Within rigid-ion Morse (force field), MgSiO3 (R3c) (under uniaxial strain of +3% in the [0001] direction) is found to have an E(ε) − E(0) of 6.625 meV atom⁻¹ and a uniaxial stress σ (positive in tension) of 7.520 GPa.
SrAgNiAs2 (I-4m2) (biaxially strained by +1% in the (001) plane) was studied in PBE, where its electronic density of states near the Fermi level (within about 0.2 eV) equals 0.358 states/eV per atom.
Experimentally, PbSnO3 (phase not stated) has a density of 8.1 g/cm³. cubic perovskite PbSnO3 (Pm-3m) (Pmmm initial structure) was studied in PBE, where its ρ_calc equals 8.855 g cm⁻³, its nearest-neighbor distance averaged over all atoms equals 2.233 angstrom, its unit cell dimension a equals 4.124 angstrom and its shortest Pb nearest-neighbor distance equals 2.916 angstrom.
MgZnSSe (P3m1) (+2.4% biaxial strain in the (0001) plane, other dimensions held) was studied in PBEsol, where its effective mass of electrons equals 0.14 m_e.
Within PBE, Na2ClF (P4/mmm) is found to have a V/N of 19 Å3/atom.
TiSSe (P3m1) was studied in PW91, where its electronic density of states near the Fermi level (within about 0.2 eV) equals 0.248 states/eV per atom and its mean Fermi speed equals 3.641 10⁵ m/s.
When GaN (wurtzite, P63mc) at ambient pressure is measured, the band gap is 3.4 eV (optical). GaN (P6_3/mmc) (pressure: 1.5 GPa) was studied in HSE06@PBE, where its calculated minimum vertical band gap equals 2.726 eV.
Within optB86b-vdW, Pd4SiGe (P-6m2) (remark: doubtful: it includes the strain energy of another functional's geometry) is found to have an E_f of -0.4 eV per atom.
Within PBEsol, B32 NaIn is found to have an E_f of -0.2 eV per atom.
CrMoO6 (Pmm2) was studied in PBEsol, where its electronic density of states near the Fermi level (within about 0.2 eV) equals 0.172 states/eV per atom.
As measured, Se (P3221) has a band gap of 1.74 eV (hexagonal, 300 K, direct). Within PBE+D3(BJ), gray selenium (Se) is found to have a calculated electronic band gap of 0.5 eV.
Within PBEsol+D3(BJ), AgBiSCl2 (Cmcm) is found to have a hole effective mass (harmonic mean over directions) of 0.825 m_e.
Within PBEsol, In2GaSb3 (P3m1) is found to have a V/N of 33 Å3/atom.
Within PBEsol, O'3-NaNiO2 (C2/m) (-2.4% biaxial strain in the (001) plane) is found to have a magnetic moment per atom of 0.2 μB per atom.
PtLiAu2 (P2/m) was studied in MACE-MPA-0 (machine-learned potential), where its frequency of the lowest Γ-point optical mode (negative values denote imaginary frequencies) equals 30.36 cm^-1.
Al2PAs (P-4m2) (biaxially strained by +1.2% in the (001) plane) was studied in GLLB-SC, where its calculated minimum vertical band gap equals 2.453 eV.
Within PBE, CsCl-type AlRu (remark: without LO-TO splitting) is found to have a top zone-centre optical mode of 308 cm^-1.
Zr5S7Se3 (P3m1) was studied in PBE+D3(BJ), where its ρ_calc equals 4.505 g cm⁻³, its nearest-neighbor distance averaged over all atoms equals 2.590 angstrom, its unit cell dimension a equals 3.663 angstrom, its length of lattice vector c equals 29.11 angstrom and its avg. NN distance at the Zr site (6 neighbors) equals 2.595 angstrom.
Within LDA, CeZr (R-3m) is found to have an electronic density of states near the Fermi level (within about 0.2 eV) of 2.447 states/eV per atom and a mean Fermi speed of 2.656 10⁵ m/s.
Within PBEsol, Ir2Cu (I4/mcm) (-2% biaxial strain in the (001) plane) is found to have a unit cell dimension a of 5.995 angstrom, a length of lattice vector c of 4.422 angstrom, a ρ_calc of 18.73 g cm⁻³, a nearest-neighbor distance averaged over all atoms of 2.397 angstrom, a minimum distance from Ir to its nearest neighbors of 2.490 angstrom and a maximum first-shell bond length around iridium of 2.826 angstrom.
HfSi3O8 (P3) (at 1.5 GPa) was studied in PBEsol, where its effective mass of electrons equals 0.60 m_e.
Within revPBE, TiW (P4/mmm) (remark: doubtful) is found to have a magnetic moment per atom of 0.2 μB per atom.
As measured, C (Fd-3m) has a bulk modulus of 442 GPa (diamond, ultrasonic measurement). C (Fd-3m) was studied in rVV10, where its bulk modulus B equals 423 GPa.
Experiment gives unstrained HgS (cinnabar, P3121) a highest zone-centre phonon of 347.6 cm⁻¹ (powder, Raman spectroscopy). wurtzite HgS (in the unit cell of CdS) was studied in Stillinger-Weber (force field) (remark: without LO-TO splitting), where its top zone-centre optical mode equals 353 cm^-1.
Within PBEsol, Ga6AlP3As4 (R3m) (under uniaxial strain of +1.5% in the [11-20] direction) is found to have a unit cell dimension a of 3.938 angstrom, a length of lattice vector c of 67.36 angstrom, a ρ_calc of 4.571 g cm⁻³, a nearest-neighbor distance averaged over all atoms of 2.396 angstrom, a minimum distance from Ga to its nearest neighbors of 2.356 angstrom and a maximum first-shell bond length around gallium of 2.450 angstrom.
HfZrN2O (Cm) (biaxially strained by +4.5% in the (010) plane) was studied in LDA, where its hole effective mass (harmonic mean over directions) equals 1.175 m_e.
Within PBEsol, Ca4NSbBr2 (I-4m2) (pressure: 2 GPa) is found to have a volumetric strain of -4.513 %.
BaSrZr2O6 (R3m) was studied in LDA, where its effective mass of electrons equals 0.56 m_e.
Within PBEsol, Ag2BaMgP2O8 (P-3m1) is found to have a hole effective mass (harmonic mean over directions) of 1.552 m_e, a modulus of rigidity (Hill average) of 34.97 GPa, a Hill Young's modulus EH of 93.92 GPa, a C11 of 171.2 GPa and a C12 of 83.87 GPa.
Within LDA, CuAsH4 (Cmmm) (in the unit cell of CuSbH4) is found to have a N(EF) of 0.135 states/eV per atom.
CoAl (R-3m) (AFM, alternating (0001) planes) was studied in PBE (remark: doubtful: it includes the strain energy of another functional's geometry), where its E − E(FM start) equals -8.47 meV per Co atom.
Within MACE-MPA-0 (machine-learned potential), TaW2N3 (P-62c) (+2.4% biaxial strain in the (0001) plane) is found to have an E(ε) − E(0) of 26.26 meV atom⁻¹ and an avg. in-plane stress (+ = tension) of 15.38 GPa.